First-principles data

Calculations on AlLaO3 [P3m1] with MACE-MPA-0 (machine-learned potential) (remark: doubtful: it relaxed to a cell whose proportions differ from the given one's by over 8%) yield a cell volume per atom of 14 Å3/atom. Measurements on AlLaO3 (Pm-3m) find a volume of 11.11 Å³/atom (diffraction).
With r2SCANh, we obtain for As2GaIn4Sb3 [Imm2] a calculated band-gap energy of 0.4 eV.
With SCAN, we obtain for N2TiZr [P-6m2] (initial space group P3m1) (remark: doubtful) a Fermi velocity averaged over the Fermi surface of 4.178 10⁵ m/s.
With PBE, we obtain for cubic PbZrO3 [Pm-3m] (at 2 GPa) a cell volume per atom of 14 Å3/atom. Experimentally, PbZrO3 (Pbam) at ambient pressure has a volume of 14.25 Å³/atom (300 K, diffraction).
With PBE+D3(BJ), we obtain for MoSTe [R3m] (+2.4% biaxial strain in the (0001) plane, other dimensions held) a ⟨dNN⟩ of 2.536 Å, a shortest S nearest-neighbour distance of 2.441 Å and a maximum first-shell bond length around sulfur of 2.441 Å.
Calculations on BaF4Ni [Cmc2_1] with optB88-vdW yield a magnetic moment per atom of 0.3 μB/atom.
Calculations on SnSSe [Cc] (+1.6% uniaxial strain along [010]) with GW (G0W0 from LDA) yield a calculated band-gap energy of 2.5 eV. Experimentally, SnSSe (alloy, P-3m1) has a band gap of 1.59 eV (nanostructure, diffuse reflectance).
With PBE, we obtain for NbMoN2 [P-6] a calculated band-gap energy of 0.0 eV.
With PET-OMat-S (machine-learned potential), we obtain for InGa4P2Sb3 [R3m] (-0.75% biaxial strain in the (0001) plane) a cell volume per atom of 27 Å3/atom.
Calculations on MgNbO6Ta [P4_2nm] with MACE-MPA-0+D3(BJ) (machine-learned potential) yield a frequency of the lowest Γ-point optical mode (negative values denote imaginary frequencies) of -44.93 cm^-1.
With LDA+SOC, we obtain for Au (at 16 GPa) an average DOS within approximately ±0.2 eV of the Fermi level of 0.283 states/eV per atom and a Fermi velocity averaged over the Fermi surface of 13.29 10⁵ m/s.
With PET-OMat-S (machine-learned potential), we obtain for TaVC2 [R-3m] a Hill shear modulus of 181.5 GPa, an aggregate Young's modulus Y (VRH) of 449.0 GPa, an elastic stiffness coefficient c11 of 522.3 GPa, an elastic stiffness coefficient c12 of 165.3 GPa, an elastic stiffness coefficient c13 of 175.7 GPa and an elastic stiffness coefficient c33 of 483.7 GPa.
With GLLB-SC, we obtain for an isolated sheet of MgP2S6Sn (-0.8% equibiaxial in-plane strain) a hole effective mass (harmonic mean over directions) of 0.942 mₑ.
Calculations on spinel LiO4Ti2 [Fd-3m] (+4.5% biaxial (001) strain at constant perpendicular cell length) with PBE yield a ⟨dNN⟩ of 2.037 Å, a shortest O nearest-neighbour distance of 2.024 Å and a maximum first-shell bond length around oxygen of 2.120 Å.
Calculations on CoAl2O4 [Fd-3m] (+1.2% biaxial strain in the (001) plane) with PBE+U yield a largest local spin magnetic moment μ_spin of 2.724 μB. In experiments on unstrained CoAl2O4 (spinel, Fd-3m), the ordered moment is 2.4 μB (powder, for Co, 1.6 K, zero-field 59Co NMR with measured hyperfine coupling).
Calculations on MoSSe [P-3m1] (at 2 GPa) with r2SCAN yield an average DOS within approximately ±0.2 eV of the Fermi level of 0.376 states/eV per atom.
With MACE-MPA-0 (machine-learned potential), we obtain for CrNiSe2 [P-3m1] a Hill shear modulus of 14.96 GPa, an aggregate Young's modulus Y (VRH) of 42.39 GPa, an elastic stiffness coefficient c11 of 117.5 GPa, an elastic stiffness coefficient c12 of 77.30 GPa, an elastic stiffness coefficient c13 of 61.90 GPa and an elastic stiffness coefficient c33 of 129.7 GPa.
Calculations on Hf2LaNaO6 [P4/mmm] with PBE yield a cell volume per atom of 14 Å3/atom.
With PBE, we obtain for PbTe2Zn [R3m] a calculated lowest direct band-gap energy E_dir of 1.545 eV.
With r2SCAN, we obtain for HfS3Se7Ti4 [P3m1] ((0001) biaxial strain, ε = -1.2%) an average DOS within approximately ±0.4 eV of the Fermi level of 0.197 states/eV per atom.
With PBE, we obtain for rock-salt BiSc [Fm-3m] a cell volume per atom of 27 Å3/atom.
With PBE, we obtain for Ca2Ge2MgPb [P-4m2] ((110) biaxial strain, ε = +1.2%) a cell volume per atom of 29 Å3/atom.
Calculations on an isolated sheet of ReSe6Te2W3 with r2SCAN (remark: doubtful) yield an E_vac − EF of 3.9 eV.
Calculations on LiMnO2 [Pmmn] with PBEsol yield a cell volume per atom of 9 Å3/atom. Measurements on it find a volume of 9.23 Å³/atom (diffraction).